Computed values

| compound | space group | case | method | result | experimental value |
|---|---|---|---|---|---|
| copper gallium aluminum telluride Cu2GaAlTe4 | I-4 | - | HSE | theoretical band gap 1.59 eV | Cu2GaAlTe4 (alloy, I-42d): band gap 1.42 eV (nanostructure) |
| Cd3B2O6 | R-3c | - | r²SCAN | volume 11.3 Å³ per atom | Cd3B2O6 (Pnnm): volume 11.70 Å³/atom (290 K, diffraction) |
| ZrAs2O7 | P21/c | (12-1) surface | r²SCAN | surface energy 0.69 J/m² | - |
| barium magnesium silicide BaMgSi | P4/nmm | (001) surface | r²SCAN | work function 1.58 eV | - |